DFT results

Q: What does r2SCAN meta-GGA give for Ag substituting for Cd in Pb4CdS5 (I4) (1 in 4)?
A: The calculated widest band gap in the vicinity of the Fermi level is 1.094 eV and the calculated highest occupied to lowest unoccupied eigenvalue gap is 0.000 eV.

Q: What does HSE06 hybrid DFT give for neutral antisite Ca on the Mg sublattice (4-fold site) in trigonal Mg₂CaAsSb (P3m1) (cell size N_atoms = 45)?
A: The calculated widest band gap in the vicinity of the Fermi level is 1.591 eV and the calculated highest occupied to lowest unoccupied eigenvalue gap is 1.591 eV.

Q: What does HSE06 hybrid DFT give for olivine MnPO₄ (remark: not the ground state; doubtful)?
A: The calculated widest band gap in the vicinity of the Fermi level is 1.993 eV.

Q: What does r2SCAN+D3(BJ) give for a neutral Ba interstitial in cubic BaSiF₆ (Fm3̄m) (cell size N_atoms = 32)?
A: The calculated widest band gap in the vicinity of the Fermi level is 7.140 eV and the calculated highest occupied to lowest unoccupied eigenvalue gap is 0.693 eV.

Task: estimate the HSE06 hybrid DFT result for Cu2HgSnS2Se2 (C2).
Answer: calculated widest band gap in the vicinity of the Fermi level 0.633 eV and calculated highest occupied to lowest unoccupied eigenvalue gap 0.633 eV

Experimentally, undoped B3Si (Imma) has a band gap of 2.0 eV (diffuse reflectance).
Q: What does mBJ give for N on the B site (site 4 of 4) in beta-B₃Si (substituted fraction x = 1/24)?
A: The calculated widest band gap in the vicinity of the Fermi level is 1.125 eV and the calculated highest occupied to lowest unoccupied eigenvalue gap is 0.000 eV.

Task: estimate the HSE06 hybrid DFT result for Ga on the In site in orthorhombic AlIn₂BSb₄ (Pmm2) (substituted fraction x = 1/8).
Answer: calculated widest band gap in the vicinity of the Fermi level 0.382 eV and calculated highest occupied to lowest unoccupied eigenvalue gap 0.382 eV

Task: estimate the DFT (PBEsol) result for Ba on the Cs site in tetragonal CuAgCs₂Br₆ (I4/mmm) (12.5% Ba-doped) (remark: doubtful: the moment doesn't fit the electron count, so bands are partly filled on this k-mesh).
Answer: calculated widest band gap in the vicinity of the Fermi level 1.480 eV and calculated highest occupied to lowest unoccupied eigenvalue gap 0.000 eV